| Crystal | Symmetry | System | expt. | Functional | Remark | Result |
|---|---|---|---|---|---|---|
| (001) YScInN3 surface | P4/nmm, #129 | 13.9 Å thick film | - | PBEsol | - | E_surf 0.94 J/m² |
| TaW4Mo3 | Pmmm, #47 | rhenium dopant on a molybdenum site (Re_Mo) (site 1 of 2), 1 of 12 replaced | - | r²SCAN+rVV10 | - | electronic density of states near the Fermi level (within about 0.4 eV) 0.423 states/eV per atom |
| (100) iridium diboride surface | Pmmn, #59 | 4.7 Å thick film | - | TM | - | WF 5.65 eV |
| Sr5Se4Te | I4/m, #87 | sulfur dopant on a selenium site (S_Se), 1 of 16 replaced | - | HSE06 | - | substitutional energy -0.04 eV |
| Sr2ZnS3 | Pnma | - | - | r²SCAN+SOC | - | calculated max. energy gap near EF 2.783 eV; calculated electronic gap between occupied and empty levels 2.783 eV |
| Cd3ZnS3Se | Cm, #8 | - | - | r2SCAN | - | heat of formation -0.82 eV/atom |
| (11-20) KZn4P3 surface | R-3m, #166 | 4.0 Å thick film | - | LDA | - | ionisation energy 4.38 eV |
| (10-11) SrOs2O6 surface | P-31m, #162 | 10.2 Å thick film | - | vdW-DF3-opt2 | - | WF 4.67 eV |
| HgTeSe2 | - | antimony dopant on a selenium site (Sb_Se) in a sheet, 1 of 24 replaced | - | r2SCAN | - | net spin magnetisation per cell 1 μ_B; highest spin magnetic moment among all atomic sites 0.100 μ_B |
| (001) alpha-cesium perrhenate surface | - | 14.7 Å thick film | - | r2SCAN | - | calculated direct band gap 4.533 eV |
| benitoite-type BaSi4O9 | - | - | - | TASK | - | median photon energy of the optical transitions 16.04 eV |
| Zr4AlN2 | Cmcm, #63 | - | - | PET-OMAD-S (machine-learned potential) | - | VRH shear modulus G 91.32 GPa; E_VRH 228.8 GPa; ν (Hill average) 0.253 |
| VCrFe4Pt18 | I4/mmm, #139 | - | - | r2SCAN | not the ground state | heat of formation -0.34 eV/atom |
| (10-10) LaPdGa surface | P-62m, #189 | 6.2 Å thick film | - | PBEsol | - | E_surf 1.22 J/m² |
| 2H-cadmium iodide | P-3m1, #164 | isolated sheet, thickness 1 layer | CdI2 (P63mc): smallest direct gap 3.8 eV (at an unstated temperature, by optical reflectivity, on a single crystal) | PBE0@PBE | - | calculated direct band gap 4.343 eV |
| (001) TaPd3 surface | P21/m, #11 | 9.0 Å thick film | - | PBEsol | - | E_surf 2.12 J/m² |
| Au3In | Pmmn | (001) surface, 15.4 Å film | - | r2SCAN | - | electronic density of states near the Fermi level (within about 0.2 eV) 0.280 states/eV per atom |
| HfFe2Ge | Fm-3m | (110) surface, 16.7 Å film | - | TASK | doubtful | magnetization M 1.03 μB per atom |
| Ag2Sn3Se8 | C2/m | - | - | LDA | doubtful: it includes the strain energy of another functional's geometry | heat of formation -0.16 eV/atom |
| (010) MgV2Se4 surface | C2/m, #12 | 8.5 Å thick film | - | PBEsol | - | E_surf 0.78 J/m² |
| ZrBrCl | P21/m, #11 | isolated sheet, thickness 1 layer | - | r²SCAN+D3(BJ)-ATM | - | energy of cleavage 0.21 J/m² |
| hawleyite (cadmium sulfide) | - | tellurium dopant on a cadmium site (Te_Cd), 1 of 16 replaced | - | HSE06 | doubtful: it includes the strain energy of another functional's geometry | substitutional energy 3.16 eV |
| Au3Al2 | Pnma, #62 | indium dopant on a gold site (In_Au) (next to 6 Al and 4 Au), 1 of 24 replaced | - | PBEsol | - | substitutional energy 1.44 eV |
| TiVSn2S8 | P2/m, #10 | isolated sheet, thickness 1 layer | - | r²SCAN+D3(BJ) | - | energy of cleavage 0.34 J/m² |
| (110) Sc3Pd2 surface | P4/mmm, #123 | 6.9 Å thick film | - | r2SCAN | - | WF 3.50 eV |
| delafossite PdCoO2 | - | tin dopant on a cobalt site (Sn_Co), 1 of 7 replaced | - | OFR2 | - | electronic density of states near the Fermi level (within about 0.4 eV) 0.341 states/eV per atom |
| Ir2Ni4In2C | P4/mmm | neutral In-on-Ir antisite, 36-atom cell | - | PBEsol | doubtful: the average over energy may be far from the value at the Fermi level itself, and can even change the other way | electronic density of states near the Fermi level (within about 0.4 eV) 0.492 states/eV per atom |
| ZrTiSe2Te2 | P3m1, #156 | bromine dopant on a tellurium site (Br_Te) (next to 3 Ti), 1 of 8 replaced | - | r²SCAN-L | - | electronic density of states near the Fermi level (within about 0.4 eV) 0.544 states/eV per atom |
| (010) Cd4HgS3Te2 surface | Cm, #8 | 8.6 Å thick film | - | HISS | - | ionisation energy 6.37 eV |
| CrMnIrSi | F-43m | (110) surface, 8.2 Å film | - | PBEsol+DMFT | - | long-time d-shell moment in the paramagnet (maximum over sites) 3.560 μ_B; maximum equal-time d-shell moment 3.723 μ_B |
| Pd2Te3 | R-3, #148 | - | - | r2SCAN | - | cell parameter a 7.097 Å; length of lattice vector c 16.87 Å |
| ZrTiPd6 | P63/mmc | - | - | HSE06 | - | calculated band-gap energy 0.00 eV |